{"compound": "Sr3Nb2SnO9", "space_group": "P4/mmm", "method": "DFT-PBEsol", "density [g/cm³]": 5.991, "mean distance to the nearest neighbour [Å]": 2.178, "lattice constant a [Å]": 4.027, "lattice constant c [Å]": 12.16, "mean distance from the Nb site to its 6 nearest neighbours [Å]": 2.015}
{"compound": "Sb2V2O7", "space_group": "Imma", "method": "PBE+U", "net magnetic moment [μB per atom]": 0.00}
{"compound": "C15 MgZn2", "space_group": "Fd-3m", "system": "started as R32", "method": "DFT-PBEsol", "volume [Å³ per atom]": 15.9, "measured": "MgZn2 (P63/mmc): volume = 16.23 Å³/atom (diffraction)"}
{"compound": "layered LCO", "method": "GW (G₀W₀@PBE)", "calculated band gap [eV]": 2.05}
{"compound": "In2Hf2O7", "space_group": "C2/m", "system": "+2.25% shear strain between [010] and [100]", "method": "PET-OMat-S (machine-learned potential)", "energy relative to the unstrained cell [meV/atom]": 0.830, "shear stress [GPa]": 0.774}
{"compound": "NiW", "space_group": "P4/mmm", "method": "DFT-PBEsol", "elastic constant C13 [GPa]": 223.2, "elastic constant C33 [GPa]": 370.0, "elastic constant C44 [GPa]": 169.8}
{"compound": "Sc2YAlO6", "space_group": "P-6m2", "method": "SevenNet-l3i5+D3(BJ) (machine-learned potential)", "remark": "without LO-TO splitting", "highest zone-center phonon frequency [cm⁻¹]": 801}
{"compound": "AuCu3O2", "space_group": "R-3m", "system": "at 2.5 GPa", "method": "PBE+D3(BJ)", "remark": "doubtful: it relaxed to a cell whose proportions differ from the given one's by over 8%", "mean electron effective mass [electron masses]": 1.24}
{"compound": "K2ZnZrO4", "space_group": "F-43m", "system": "at 6 GPa", "method": "PET-MAD-S 1.6 (machine-learned potential)", "volume [Å³ per atom]": 20.1}
{"compound": "Cs4BiNbCl12", "space_group": "R-3m", "method": "PET-OMat-S (machine-learned potential)", "volume [Å³ per atom]": 37.2}
{"compound": "Hf2Zr2C3N", "space_group": "R-3m", "system": "+1% biaxial strain in the (0001) plane", "method": "MS2", "density of states within about 0.2 eV of the Fermi level [states/eV per atom]": 0.142}
{"compound": "rhombohedral BFO", "space_group": "R3c", "system": "+2.25% biaxial strain in the (0001) plane", "method": "SevenNet-l3i5 (machine-learned potential)", "volume [Å³ per atom]": 13.3, "measured": "unstrained BiFeO3 (R3c): volume = 12.36 Å³/atom (296 K, diffraction)"}
{"compound": "Na4H3F", "space_group": "Pm-3m", "system": "+0.5% uniaxial strain along [110]", "method": "DFT-PBEsol", "energy relative to the unstrained cell [meV/atom]": 0.041, "uniaxial stress, positive in tension [GPa]": 0.261}
{"compound": "sodium arsenide", "space_group": "Fm-3m", "system": "-1.5% uniaxial strain along [110], other dimensions held", "method": "DFT-PBE", "calculated band gap [eV]": 0.28}
{"compound": "Mn2PtPd", "space_group": "Pmmm", "method": "DFT-PBEsol", "remark": "not the ground state", "volume [Å³ per atom]": 14.5}
{"compound": "NbMnC", "space_group": "Pnc2", "system": "+1.2% uniaxial strain along [001]", "method": "SevenNet-0 (machine-learned potential)", "energy relative to the unstrained cell [meV/atom]": 0.524, "uniaxial stress, positive in tension [GPa]": 1.172}